First-principles data

Calculations on RbSe (P-62m, hexagonal) with HSE06 yield an a-axis lattice constant of 9.349 Å, a cell length c of 6.330 Å, a D_calc of 3.419 g/cm³, an avg. NN distance rNN of 2.938 Å and an avg. NN distance (Se) of 2.401 Å.
Calculations on LaAu2(110) (Imma, orthorhombic) (film thickness 5.9 Å) with PBEsol yield an electron work function of 3.55 eV.
With PET-OMat-S (machine-learned potential), we obtain for Ti2Co3Al2(11-20) (R3m, rhombohedral) (film thickness 5.5 Å) (remark: doubtful: the cells may differ in a second way, such as a distortion that only some of them made, so their differences needn't come from the stated change) a specific surface energy of 1.46 J m-2.
With r2SCANh, we obtain for Zn substituting for Cu (site 2 of 2) in BaSrCu (P1, triclinic) (substitution level 1/12) (remark: doubtful) a calculated largest Eg near the Fermi energy of 0.431 eV, a calculated electronic gap between occupied and empty levels of 0.431 eV and a net spin magnetic moment per cell of 3 Bohr magnetons.
Calculations on rocksalt TaC(001) (film thickness 6.7 Å) with PBEsol yield an electron work function of 3.59 eV. Experimentally, the (001) surface of TaC (Fm-3m) has a work function of 4.3 eV ((001) face, experiment quoted from Aizawa).
Calculations on Se substituting for Ga in Ga2S2Te (I4_1md, tetragonal) (substitution level 1/12) with vdW-DF2 (remark: doubtful: it includes the strain energy of another functional's geometry) yield a substitution energy E_sub of 3.20 eV.
Calculations on Ta3V5Mo4Os4 (P-43m, cubic) with LDA (remark: doubtful: it includes the strain energy of another functional's geometry) yield a formation enthalpy of -0.25 eV atom⁻¹.
Calculations on Cu substituting for Co in TiVMoCo (P4mm, tetragonal) (substitution level 1/8) with r2SCAN+rVV10 (remark: doubtful: it includes the strain energy of another functional's geometry) yield a substitution energy E_sub of 0.23 eV.
Calculations on Br substituting for I in Cd2P3I (C2/c, monoclinic) (substitution level 1/6) with LDA (remark: doubtful: it includes the strain energy of another functional's geometry) yield a substitution energy E_sub of -0.34 eV.
With PBEsol, we obtain for the (100) surface of FrLiHgSe2 (I-4m2) (8.8 Å film) an E_vac − E_CBM of 3.56 eV.
With PBEsol, we obtain for Cu3SbTe4(100) (I-42m, tetragonal) (film thickness 6.0 Å) an electron work function of 4.94 eV.
Calculations on K2CdCl2Br2 (I4/mmm, tetragonal) with HSE06 yield an a-axis lattice constant of 5.251 Å, a cell length c of 16.48 Å, a D_calc of 3.079 g/cm³, an avg. NN distance rNN of 2.846 Å and a mean nearest-neighbour (NN) distance of potassium for a coordination number of 9 of 3.559 Å.